First-principles data

alpha-diplatinum silicide, (001) biaxial strain, ε = -0.5%; DFT-LDA; volume: 15.1 Å³ per atom; vs experimental value: unstrained Pt2Si (I4/mmm): volume 15.49 Å³/atom (diffraction)
hexagonal close-packed rhenium, (0001) biaxial strain, ε = -1.2%; EAM (force field); volume: 14.5 Å³ per atom; vs experimental value: unstrained Re (P63/mmc): volume 14.71 Å³/atom (diffraction)